r2SCAN gives La7TbBi7IO32 [P1, #1] a shear modulus of 43 GPa and a modulus of elasticity in tension of 116 GPa.
r2SCAN gives CoIr2Zn [Fm-3m] a mean atomic volume of 13.4 A^3/atom.
r2SCAN predicts that spinel CdSc2Se4 has a mean atomic volume of 25.6 A^3/atom.
r2SCAN predicts that MgFe2Ir4Al [P4/mmm, #123] has an enthalpy of formation of -0.49 eV atom⁻¹.
RPBE gives the (211) surface of Mg4NiRh6Bi6 [Im-3m] (slab: large) a RPBE-calculated hydrogen adsorption energy ΔE_H* of -0.43 eV, a RPBE-calculated sulfur adsorption energy ΔE_S* of -1.75 eV and a ΔE_H* − ΔE_S* (RPBE) of 1.31 eV.
r2SCAN gives La2YScO6 [P21/c, #14] a density of 5.88 g/cm3, an energy above the convex hull of competing phases of 24 meV per atom and a cohesive energy of the solid of 7.09 eV atom⁻¹.
HSE06 predicts that Li2Nb4O11 [C2/c, #15] has a theoretical VBM–CBM gap of 4.13 eV.
HSE06 predicts that Li7Ag32InF40 [P-4, #81] has a theoretical VBM–CBM gap of 0.00 eV.
r2SCAN gives Ca4Bi2O [Pnma, #62] a mean atomic volume of 28.3 A^3/atom.
r2SCAN gives Al3VN4 [P63/mmc, #194] a shear modulus of 254 GPa and a modulus of elasticity in tension of 591 GPa.
r2SCAN gives dicalcium silicate [R-3, #148] a bulk elastic modulus of 65 GPa. Measurements on Ca2SiO4 (P21/c) find a bulk modulus of 103 GPa (powder).
r2SCAN+rVV10 predicts that Cu3VTe2Se2 [Cmm2, #35] has an enthalpy of formation of -0.41 eV atom⁻¹.
r2SCAN+rVV10 gives the beryllium telluride(21-30) surface [P63mc, #186] an E_surf of 0.60 J/m2.
r2SCAN predicts that Eu2HoTaO6 [P21/c] has an enthalpy of formation of -3.46 eV atom⁻¹.
r2SCAN+U gives NaCrF6 [R-3, #148] a mean atomic volume of 13.6 A^3/atom.
HSE06 gives BaSnS3 [Pnma, #62] a theoretical minimum direct band gap of 1.93 eV and a theoretical band gap with SOC of 1.68 eV.
r2SCAN+rVV10 predicts that ZnIn3As3Se [R3m, #160] has an enthalpy of formation of -0.44 eV atom⁻¹.
r2SCAN+U predicts that K6Fe6SnSi17O48 [P1, #1] has a mean atomic volume of 14.8 A^3/atom.
r2SCAN gives TiNi3 [R-3m, #166] a shear modulus of 102 GPa and a modulus of elasticity in tension of 264 GPa.
r2SCAN gives Ca2Sc3Ge3 [P63/mcm, #193] a shear modulus of 49 GPa and a modulus of elasticity in tension of 118 GPa.
HSEsol predicts that Mg6Cd6Sn12BiP23 [P1, #1] has a theoretical band gap with SOC of 1.35 eV, a density of 4.38 g/cm3 and an energy above the convex hull of competing phases of 22 meV per atom.
r2SCAN+rVV10 predicts that Sr4ScAlO6Cl2 [Pmma, #51] has a net spin moment of 0.00 μB per atom.
HSE06 gives K2HgGeSe4 [I-42m] a theoretical minimum direct band gap of 2.43 eV and a theoretical band gap with SOC of 2.25 eV.
r2SCAN predicts that InTi6O4N4 [P21/m, #11] has a mean atomic volume of 12.3 A^3/atom.
r2SCAN predicts that VCoGe [F-43m] has a net spin moment of 0.00 μB per atom.
HSE06 predicts that gallium(II) sulfide [R-3m, #166] has a theoretical VBM–CBM gap of 2.41 eV. When GaS (3-layer polytype, R-3m) is measured, the band gap is 2.55 eV (film, room-temperature photoluminescence).
r2SCAN gives the lutetium cobaltite perovskite(201) surface (no spin) (remark: may be polar) an E_surf of 1.96 J/m2.
HSE06 predicts that CsBa2W2ReO12 [C2/c, #15] has a theoretical VBM–CBM gap of 4.78 eV.
r2SCAN+rVV10 gives La2Pa [I4/mmm, #139] a mean atomic volume of 30.8 A^3/atom.
r2SCAN+U predicts that Ba5V5O14 [P-3m1, #164] has a mean atomic volume of 14.6 A^3/atom.
r2SCAN gives BaSc8SnSb4Te5 [P2/m] a shear modulus of 27 GPa and a modulus of elasticity in tension of 69 GPa.
r2SCAN+rVV10 predicts that La2In3Bi3 [Pmmm, #47] has a shear modulus of 24 GPa and a modulus of elasticity in tension of 64 GPa.